First-principles data

crystal & symmetry & system & functional & remark & result & experiment \\
\hline
Zr7TaCo2Ni2 & Cmm2 & - & r2SCAN & - & N(E) within ~0.4 eV of E$_{F}$ 1.068 states/eV per atom; energy relative to the composition-weighted average of Ta$_{4}$CoNi and Zr$_{4}$CoNi in their Cmme forms 12.08 meV per atom & - \\
CuIn$_{2}$Se$_{3}$Cl & Cm, #8 & (010) face, 6.1 Å film & r2SCAN & - & average distance from each atom to its closest neighbor 2.467 Å; z$_{max}$ − z$_{min}$ of the slab's atomic positions 5.038 Å; shortest interatomic distance 2.365 Å & - \\
MgZnSe$_{2}$ & Pmn2$_{1}$, #31 & (100) face, 8.2 Å film & vdW-DF-cx & - & electron affinity 3.52 eV & - \\
L12 Fe3Pd & Pm-3m & - & r2SCAN & - & volume per atom 13.0 A^3/atom & volume = 13.91 Å³/atom (diffraction) \\
Pb$_{5}$HgSe$_{6}$ & C2/m, #12 & - & HSE06 & doubtful: it includes the strain energy of another functional's geometry & E$_{form}$ -0.51 eV atom⁻¹ & - \\
Ca2Al2O5 & Ima2 & Ti substituting for Ca, 1 in 8 & r2SCAN & - & total spin moment per cell 2 μ_B; largest atomic spin magnetic moment 1.472 μ_B & - \\
TaNb$_{2}$Mo$_{3}$ & Cmmm, #65 & substitutional manganese impurity at the molybdenum site (next to 4 Mo and 4 Nb), 1 in 12 & r²SCAN+rVV10 & - & N(E) within ~0.4 eV of E$_{F}$ 0.707 states/eV per atom & - \\
CdZnSe2 & Pmn21 & neutral Cd vacancy, 32-atom cell, from the pure elements & PBEsol & doubtful & defect formation energy 3.06 eV & - \\